Calculated properties

- Mg2MnPd3 (P-3m1), (10-10) surface, film thickness 7.6 Å: DFT-PBEsol (remark: not the ground state) N(E) within ~0.2 eV of E_F 0.402 states/eV per atom, spin polarization around the Fermi energy -12.04 %
- Zr3NbSe8 (R-3m), 2D sheet, 2 layers thick: DFT (LDA) N(E) within ~0.2 eV of E_F 0.384 states/eV per atom
- CaTaN2 (R-3m), (11-20) surface, 9.4 Å film: HISS+SOC N(E) within ~0.2 eV of E_F 0.095 states/eV per atom
- AgCu3 (R-3m), (11-20) surface, film thickness 5.3 Å: r2SCAN+D3(BJ)-ATM N(E) within ~0.2 eV of E_F 0.338 states/eV per atom
- Ni3CuSn3 (Cm): DFT-r2SCAN N(E) within ~0.2 eV of E_F 0.506 states/eV per atom
- Hf4TiN4 (I4/m): TM N(E) within ~0.2 eV of E_F 0.461 states/eV per atom
- Zr2IrPtSi2 (Pmn21), (100) surface, film thickness 3.9 Å: optB88-vdW (remark: doubtful: the average over energy may be far from the value at the Fermi level itself, and can even change the other way) N(E) within ~0.2 eV of E_F 0.834 states/eV per atom
- Sr2In2Al (C2/m), (001) surface, film thickness 10.5 Å: HSE12 N(E) within ~0.2 eV of E_F 0.345 states/eV per atom
- Sc2Cu2Sn (P4/mbm), (100) surface, film thickness 3.5 Å: DFT-PBEsol N(E) within ~0.2 eV of E_F 0.998 states/eV per atom
- Hf2Ni4ZnAl (P-3m1): GAM N(E) within ~0.2 eV of E_F 0.668 states/eV per atom
- NdSbTe (P4/nmm): r2SCAN+SOC (remark: doubtful: the run may have ended in a false, metastable or unconverged electronic or spin state) N(E) within ~0.2 eV of E_F 1.466 states/eV per atom, highest spin moment of any atom 2.890 Bohr magnetons, maximum absolute site-resolved orbital moment m_orb 1.386 Bohr magnetons [observed: ordered moment 1.7 μB (for Nd, 1.8 K, neutron powder diffraction)]
- ditantalum silicide (Ta2Si) (I4/mcm), (100) surface, film thickness 12.3 Å: DFT-r2SCAN N(E) within ~0.2 eV of E_F 0.723 states/eV per atom
- IrCoCuAl (F-43m): DFT-r2SCAN N(E) within ~0.2 eV of E_F 0.561 states/eV per atom, average Fermi velocity 4.666 10⁵ m/s, spin polarization around the Fermi energy -51.45 %, highest spin moment of any atom 1.568 Bohr magnetons
- Ta2Co (I4/mcm), (100) surface, 12.1 Å film: r2SCAN+rVV10 N(E) within ~0.2 eV of E_F 0.956 states/eV per atom
- Au2In (I4/mcm), (101) surface, 13.6 Å film: DFT-PBEsol (remark: doubtful) N(E) within ~0.2 eV of E_F 0.340 states/eV per atom
- PtCu3 (I4/mmm), (100) surface, film thickness 7.4 Å: r2SCAN+SOC N(E) within ~0.2 eV of E_F 0.402 states/eV per atom
- AuAg6Zn2, slab model of the (110) surface, ~11 Å thick, indexed on the ordered crystal's axes: DFT (LDA) N(E) within ~0.2 eV of E_F 0.225 states/eV per atom
- SrMgHfPt2 (I-4m2), (100) surface, 4.3 Å film: r2SCAN+SOC (remark: doubtful) N(E) within ~0.2 eV of E_F 0.791 states/eV per atom
- Y5S6 (C2/m), (010) surface, 5.8 Å film: DFT (LDA) (remark: doubtful: the average over energy may be far from the value at the Fermi level itself, and can even change the other way) N(E) within ~0.2 eV of E_F 0.466 states/eV per atom
- Y4Ru2Ag, slab model of the (0001) surface, ~8 Å thick, indexed on the ordered crystal's axes: DFT (LDA) N(E) within ~0.2 eV of E_F 0.570 states/eV per atom
- Mg6Pt2Ag (P-3m1): optPBE-vdW N(E) within ~0.2 eV of E_F 0.354 states/eV per atom
- YbPb (P4/mmm), (110) surface, film thickness 5.0 Å: DFT-PBEsol (remark: doubtful) N(E) within ~0.2 eV of E_F 1.035 states/eV per atom
- Ir8Co (I4/mmm), (100) surface, film thickness 16.1 Å: DFT-r2SCAN N(E) within ~0.2 eV of E_F 1.099 states/eV per atom, spin polarization around the Fermi energy 1.29 %, highest spin moment of any atom 2.036 Bohr magnetons
- Ni8Sb (I4/mmm): GAM N(E) within ~0.2 eV of E_F 1.400 states/eV per atom, spin polarization around the Fermi energy -60.59 %, highest spin moment of any atom 0.437 Bohr magnetons
- SrNi2Ga2, slab model of the (001) surface, thickness ≈ 9 Å, indices referred to the ordered cell, Pt substituted for the outermost Ni: DFT-PBEsol N(E) within ~0.2 eV of E_F 0.560 states/eV per atom
- MoB (I41/amd), (100) surface, 6.2 Å film: DFT-r2SCAN N(E) within ~0.2 eV of E_F 0.611 states/eV per atom
- Sc2Fe3Al (P63/mmc), (10-10) surface, film thickness 8.6 Å: DFT-r2SCAN N(E) within ~0.2 eV of E_F 0.833 states/eV per atom, spin polarization around the Fermi energy -25.53 %, highest spin moment of any atom 2.844 Bohr magnetons
- RbMnVBr6 (P312): DFT-r2SCAN (remark: doubtful: the run may have ended in a false, metastable or unconverged electronic or spin state) N(E) within ~0.2 eV of E_F 0.644 states/eV per atom, spin polarization around the Fermi energy 100 %
- Mn5Si (P4/mmm): DFT (LDA) N(E) within ~0.2 eV of E_F 1.587 states/eV per atom, highest spin moment of any atom 0.000 Bohr magnetons
- PtNiZn3 (C2/c), (001) surface, film thickness 8.6 Å: DFT-HSE06 N(E) within ~0.2 eV of E_F 0.288 states/eV per atom
- La5CoAu2 (Pbam), (100) surface, 13.5 Å film: DFT-PBEsol N(E) within ~0.2 eV of E_F 1.127 states/eV per atom
- Hf2Zr2C3 (P-1), (001) surface, film thickness 16.8 Å: DFT-r2SCAN N(E) within ~0.2 eV of E_F 0.503 states/eV per atom